1. Pd: GFN1-xTB (tight binding) shear modulus (Hill average) 12.65 GPa, Young's modulus (Hill average) 36.92 GPa, elastic constant C11 154.9 GPa, elastic constant C12 147.1 GPa, elastic constant C44 26.30 GPa; vs lab value: shear modulus = 48.1 GPa (293 K), Young's modulus = 115 GPa (fcc, 293 K, static), C11 = 227.1 GPa (single crystal, 300 K), C12 = 173 GPa (single crystal, 298 K), C44 = 71.2 GPa (fcc, 0 K)
2. hexagonal Zr10Al3As3 [P-62m]: SevenNet-0 (machine-learned potential) shear modulus (Hill average) 26.34 GPa, Young's modulus (Hill average) 72.91 GPa, elastic constant C11 153.8 GPa, elastic constant C12 105.4 GPa, elastic constant C13 76.18 GPa, elastic constant C33 130.2 GPa
3. fluorite-type PtSn2: PET-OMat-S (machine-learned potential) shear modulus (Hill average) 4.76 GPa, Young's modulus (Hill average) 14.05 GPa, elastic constant C11 115.7 GPa, elastic constant C12 80.66 GPa, elastic constant C44 1.15 GPa, Poisson's ratio (Hill average) 0.475
4. tetragonal B2SbAs [P-4m2]: DFT (LDA) shear modulus (Hill average) 103.0 GPa, Young's modulus (Hill average) 239.6 GPa, elastic constant C11 266.9 GPa, elastic constant C12 21.20 GPa, elastic constant C13 64.55 GPa
5. tetragonal Pb2ZrSnO6 [P4/mmm]: SevenNet-0 (machine-learned potential) shear modulus (Hill average) 74.26 GPa, Young's modulus (Hill average) 192.1 GPa, elastic constant C11 251.2 GPa, elastic constant C12 127.7 GPa, elastic constant C13 89.16 GPa, elastic constant C33 282.6 GPa
6. NiSi2 [Fm-3m]: PET-MAD-S 1.6 (machine-learned potential) shear modulus (Hill average) 85.67 GPa, Young's modulus (Hill average) 219.5 GPa, elastic constant C11 262.4 GPa, elastic constant C12 119.2 GPa, elastic constant C44 96.58 GPa
7. zinc-blende MgSe [F-43m]: DFT (r2SCAN) shear modulus (Hill average) 18.02 GPa, Young's modulus (Hill average) 48.31 GPa, energy relative to the wurtzite structure 5.11 meV/atom, Poisson's ratio (Hill average) 0.341, longitudinal speed of sound in a polycrystal 4.770 km/s
8. HfZrGe2O8 [C222]: CHGNet 0.3.0 (machine-learned potential) shear modulus (Hill average) 41.22 GPa, Young's modulus (Hill average) 114.2 GPa, Poisson's ratio (Hill average) 0.386, longitudinal speed of sound in a polycrystal 6.134 km/s, transverse speed of sound in a polycrystal 2.648 km/s, elastic Debye temperature 381.0 K
9. tetragonal ordered Al0.5Ga0.5N [P4/mmm]: DFT (PBEsol) shear modulus (Hill average) 184.0 GPa, Young's modulus (Hill average) 442.9 GPa, elastic constant C11 545.6 GPa, elastic constant C12 28.25 GPa, elastic constant C13 173.5 GPa
10. Ga4PSb3 [P-43m]: DFT (r2SCAN) shear modulus (Hill average) 38.45 GPa, Young's modulus (Hill average) 94.91 GPa, elastic constant C11 96.45 GPa, elastic constant C12 41.02 GPa, elastic constant C44 47.89 GPa
11. triclinic Cu2ScAlO4 [P-1], on the lattice of Cu2InAlO4: DFT (PBE) shear modulus (Hill average) 56.97 GPa, Young's modulus (Hill average) 147.8 GPa, Poisson's ratio (Hill average) 0.298, longitudinal speed of sound in a polycrystal 6.660 km/s, transverse speed of sound in a polycrystal 3.575 km/s
12. trigonal Cd6SSe2Te3 [P3m1]: Stillinger-Weber (force field) shear modulus (Hill average) 24.97 GPa, Young's modulus (Hill average) 63.85 GPa, elastic constant C11 82.28 GPa, elastic constant C12 31.34 GPa, elastic constant C13 29.08 GPa, elastic constant C33 88.82 GPa
13. rhombohedral YSc4N5 [R-3m]: DFT (PBE) shear modulus (Hill average) 142.8 GPa, Young's modulus (Hill average) 341.8 GPa, elastic constant C11 379.8 GPa, elastic constant C12 95.40 GPa, elastic constant C13 85.92 GPa, elastic constant C33 396.6 GPa
14. trigonal Ga3PAs2 [P3m1]: DFT (PBEsol) shear modulus (Hill average) 46.24 GPa, Young's modulus (Hill average) 114.8 GPa, elastic constant C11 143.4 GPa, elastic constant C12 43.30 GPa, elastic constant C13 34.79 GPa
15. open-framework Si (Si24) [Cmcm]: vdW-DF-C09 shear modulus (Hill average) 43.75 GPa, Young's modulus (Hill average) 110.7 GPa, Poisson's ratio (Hill average) 0.265, Vickers hardness (empirical estimate) 6.607 GPa, longitudinal speed of sound in a polycrystal 8.060 km/s; vs lab value: Si (Fd-3m): shear modulus = 66.5 GPa, Young's modulus = 160 GPa (roughly), microindentation hardness = 1150 kgf/mm², longitudinal speed of sound = 9.04 km/s; Si (diamond cubic, Fd-3m): Poisson's ratio = 0.28 (300 K, (100) orientation)
16. cubic Ge3N4 [I-43d]: MACE-MPA-0 (machine-learned potential) shear modulus (Hill average) 90.08 GPa, Young's modulus (Hill average) 231.7 GPa, elastic constant C11 253.2 GPa, elastic constant C12 144.0 GPa, elastic constant C44 126.0 GPa; vs lab value: Ge3N4 (Fd-3m): shear modulus = 188 GPa (laser ultrasonics)
17. inverse perovskite Ba3PbO [Pm-3m]: PBE+D3(BJ) shear modulus (Hill average) 27.14 GPa, Young's modulus (Hill average) 65.39 GPa, elastic constant C11 70.43 GPa, elastic constant C12 20.13 GPa, elastic constant C44 28.56 GPa, Poisson's ratio (Hill average) 0.205
18. trigonal ordered Cd0.5Hg0.5Se0.5Te0.5 [P3m1]: DFT (PBE) shear modulus (Hill average) 13.02 GPa, Young's modulus (Hill average) 35.07 GPa, elastic constant C11 57.15 GPa, elastic constant C12 32.44 GPa, elastic constant C13 24.92 GPa, elastic constant C33 65.42 GPa
19. cubic Sr6N2BiP [Fm-3m]: PET-OMAD-S (machine-learned potential) shear modulus (Hill average) 43.45 GPa, Young's modulus (Hill average) 97.77 GPa, elastic constant C11 112.1 GPa, elastic constant C12 9.15 GPa, elastic constant C44 38.79 GPa, Poisson's ratio (Hill average) 0.125
20. cubic IrAl [Pm-3m], on the lattice of CoAl: SevenNet-l3i5 (machine-learned potential) shear modulus (Hill average) 80.29 GPa, Young's modulus (Hill average) 228.8 GPa, elastic constant C11 536.0 GPa, elastic constant C12 496.8 GPa, elastic constant C44 184.1 GPa
21. rhombohedral ScGaAl2O6 [R3]: MACE-MPA-0 (machine-learned potential) shear modulus (Hill average) 98.55 GPa, Young's modulus (Hill average) 254.0 GPa, elastic constant C11 364.7 GPa, elastic constant C12 156.6 GPa, elastic constant C13 112.6 GPa, elastic constant C33 319.9 GPa
22. cubic NbN [Fm-3m], on the lattice of ZrN: PET-OMat-S (machine-learned potential) shear modulus (Hill average) 71.75 GPa, Young's modulus (Hill average) 191.4 GPa, elastic constant C11 357.0 GPa, elastic constant C12 109.8 GPa, elastic constant C44 49.03 GPa, Poisson's ratio (Hill average) 0.334; vs lab value: unstrained NbN (Fm-3m): shear modulus = 165 GPa (Voigt average of elastic constants measured by neutron scattering), Young's modulus = 400 GPa (sound velocity), C11 = 608 GPa (295 K, neutron scattering), C12 = 134 GPa (295 K, neutron scattering), C44 = 117 GPa (295 K, neutron scattering), Poisson's ratio = 0.26 (sound velocity)
23. orthorhombic InLiTe [Pnma]: PET-OMat-S (machine-learned potential) shear modulus (Hill average) 11.17 GPa, Young's modulus (Hill average) 27.97 GPa, Poisson's ratio (Hill average) 0.252, longitudinal speed of sound in a polycrystal 2.609 km/s, transverse speed of sound in a polycrystal 1.502 km/s, elastic Debye temperature 163.8 K
24. cubic Laves phase LuAl2 [Fd-3m]: PET-OMat-S (machine-learned potential) shear modulus (Hill average) 63.25 GPa, Young's modulus (Hill average) 151.0 GPa, elastic constant C11 173.0 GPa, elastic constant C12 36.75 GPa, elastic constant C44 60.19 GPa, Poisson's ratio (Hill average) 0.194